- InSbSeTe2, sheet, on the lattice of BiSbSeTe2: PBE (remark: doubtful) ionization energy 5.46 eV
- CoCu in No. 187: WC energy of formation 0.16 eV/atom
- Si2CO6 in C222: PBE calculated smallest direct gap 6.172 eV
- yttrium monoantimonide in No. 225, cell parameters taken from ScSb: r2SCAN density of states within about 0.2 eV of the Fermi level 0.123 states/eV per atom
- Ga5PAs4 in R3m: HSE06 calculated smallest direct gap 1.593 eV; vs measured: Ga5PAs4 (alloy, F-43m): band gap = 1.62 eV (300 K)
- ScGe₂SbTe₅ in No. 156, +3% biaxial strain parallel to (0001), zero out-of-plane strain: LDA energy relative to the unstrained cell 17.67 meV/atom, mean in-plane stress, positive in tension 3.141 GPa
- InGa3N4 in P63mc, +2.25% shear strain between [1-100] and [0001]: r2SCAN energy relative to the unstrained cell 1.608 meV/atom, shear stress 1.856 GPa
- Fe₄Co₃Ni in No. 123, uniaxially strained by +0.5% along [110]: PBE density of states within about 0.2 eV of the Fermi level 1.004 states/eV per atom, spin polarisation near the Fermi level -71.15 %, largest spin moment on one atom 2.820 μB, energy relative to the unstrained cell 0.029 meV/atom, uniaxial stress, positive in tension 0.228 GPa
- TiVO₄ in No. 65: PBE volume 10.4 Å³/atom
- Si₄CGe₃ in No. 38, uniaxially strained by -0.8% along [010]: GFN1-xTB (tight binding) density of states within about 0.2 eV of the Fermi level 0.159 states/eV per atom, energy relative to the unstrained cell 0.514 meV/atom, uniaxial stress, positive in tension -1.022 GPa
- L12 MnNi3 in Pm-3m: SevenNet-0 (machine-learned potential) shear modulus (Hill average) 59.24 GPa, Young's modulus (Hill average) 160.2 GPa, elastic constant C11 240.2 GPa, elastic constant C12 151.3 GPa, elastic constant C44 71.80 GPa, Poisson's ratio (Hill average) 0.352
- WMo in No. 65, -4.5% (001) biaxial strain: PBEsol lowest optical phonon at the zone centre (negative if imaginary) 141.4 cm⁻¹
- HfSiC2 in P3m1: rev-vdW-DF2 calculated smallest direct gap 1.039 eV
- Cs2HgCl4 in P21, -0.8% biaxial strain in the (010) plane: PBEsol lattice constant a 7.369 Å, lattice constant b 7.404 Å, lattice constant c 9.641 Å, density 4.077 g/cm³, mean distance to the nearest neighbour 2.750 Å, shortest distance from Cs to its first shell of neighbours 3.397 Å
- ScY₂AlO₆ in No. 187: PBE hole mass (harmonic mean over directions) 1.509 m_e
- gupeiite (triiron silicide), pressurized to 5 GPa: WC density of states within about 0.2 eV of the Fermi level 0.858 states/eV per atom, mean Fermi velocity 2.111 10⁵ m/s, spin polarisation near the Fermi level 10.15 %, largest spin moment on one atom 2.467 μB; vs measured: Fe3Si (DO3 ordered, Fm-3m) at ambient pressure: ordered moment = 1.35 μB (for Fe, polarized neutron diffraction)
- HfNbO₄ in No. 115: RPBE density of states within about 0.2 eV of the Fermi level 0.658 states/eV per atom
- TaSbO₅ in No. 38: SevenNet-l3i5 (machine-learned potential) energy of formation -2.02 eV/atom
- LiCdAuSn in No. 216, cell parameters taken from LiInAuSn: r2SCAN (remark: doubtful) mean Fermi velocity 10.35 10⁵ m/s
- SnSiO₄ in No. 65: PBE energy of formation -1.93 eV/atom
- LuGaPAs in No. 25, -0.8% (010) biaxial strain: PBE calculated band gap 0.20 eV
- BiScSTe2 in R3m: PBE+D3(BJ) (remark: doubtful: the gap is so narrow that the bands may be inverted) hole mass (harmonic mean over directions) 0.130 m_e
- GaAlAsSb in No. 160: LDA volume 25.2 Å³/atom
- beta-molybdenum digermanide, -1% (001) biaxial strain: PBEsol lattice constant a 3.264 Å, lattice constant c 8.232 Å, density 9.136 g/cm³, mean distance to the nearest neighbour 2.666 Å, shortest distance from Ge to its first shell of neighbours 2.666 Å, longest distance from Ge to its first shell of neighbours 2.782 Å; vs measured: unstrained MoGe2 (β, I4/mmm): a = 3.313, c = 8.195 Å (X-ray diffraction); unstrained MoGe2 (β, MoSi2 type, I4/mmm): density = 8.91 g/cm³ (calculated from X-ray cell)
- KGdIr2Se6 in P4/mmm, +2.4% biaxial strain in the (001) plane: PET-OMat-S (machine-learned potential) mean in-plane stress, positive in tension 2.201 GPa
- HgSiBi₂ in No. 156: PW91 density of states within about 0.2 eV of the Fermi level 0.515 states/eV per atom, mean Fermi velocity 4.528 10⁵ m/s
- tetragonal zirconium oxide sulfide in No. 129, -0.75% (001) biaxial strain: LDA hole mass (harmonic mean over directions) 0.447 m_e, energy relative to the unstrained cell 1.744 meV/atom, mean in-plane stress, positive in tension -2.871 GPa
- MgCdZn₂O₄ in No. 111: PBE energy of formation -1.59 eV/atom
- rutile stannic oxide in No. 136, +1% (001) biaxial strain: PBEsol lowest optical phonon at the zone centre (negative if imaginary) 111.3 cm⁻¹
- CrTaSe₄, freestanding sheet: PBEsol mean distance to the nearest neighbour 2.495 Å, height between the outermost atoms 3.220 Å, lattice constant a 3.443 Å, lattice constant b 5.849 Å, mean distance from the Se site to its 3 nearest neighbours 2.526 Å
- ferroelectric LiNbO3 in R3c: PBE lattice constant a 5.183 Å, lattice constant c 14.00 Å, density 4.524 g/cm³, mean distance to the nearest neighbour 1.923 Å; vs measured: a = 5.148, c = 13.863 Å (trigonal, 298 K), density = 4.64 g/cm³ (trigonal 3m, single crystal)
- brannerite-type zinc metavanadate in No. 12: LDA mean electron mass 2.28 m_e